Calculated properties

crystal  symmetry  case  theory  remark  result  experimental value
TaNiSi  F-43m  -  DFT (PBE)  -  C44 74.32 GPa; Voigt-Reuss-Hill Poisson ratio ν_VRH 0.331; speed of sound (longitudinal, polycrystalline) 5.374 km/s; transverse wave speed cT in a polycrystalline solid 2.703 km/s; Debye temperature from elastic constants 364.6 K  -
CsAgO  I4/mmm  I-4m2 starting geometry  B3LYP  -  calculated band-gap energy 3.2 eV  -
HfSnNO  R3m  -  DFT (PBEsol)  -  V/N 16 Å^3/atom  -
In3PAs2  Imm2  -  PET-OMat-S (machine-learned potential)  -  Voigt–Reuss–Hill shear modulus 27.67 GPa; Young's modulus E in the Hill approximation 70.30 GPa  -
ReSSe  R3m  -  rev-vdW-DF2  -  frequency of the lowest Γ-point optical mode (negative values denote imaginary frequencies) 155.3 1/cm  -
hafnium indium carbide MAX phase  -  +2.4% [1-100] uniaxial strain  DFT (PBE)  -  V/N 18 Å^3/atom  -
TiMo3Se4Te4  -  two-dimensional crystal, lattice fixed to that of Hf3TiSe4Te4  PBEsol+SOC  doubtful: the gap is so narrow that the bands may be crossed or inverted  calculated band-gap energy 0.0 eV  -
MgO (magnesia)  -  uniaxial [110] strain of +1.5%, laterally clamped  DFT (PBE)  without LO-TO splitting  top zone-centre optical mode 375 1/cm  unstrained MgO (rocksalt, Fm-3m): highest zone-centre phonon = 401 cm⁻¹ (powder, IR absorption)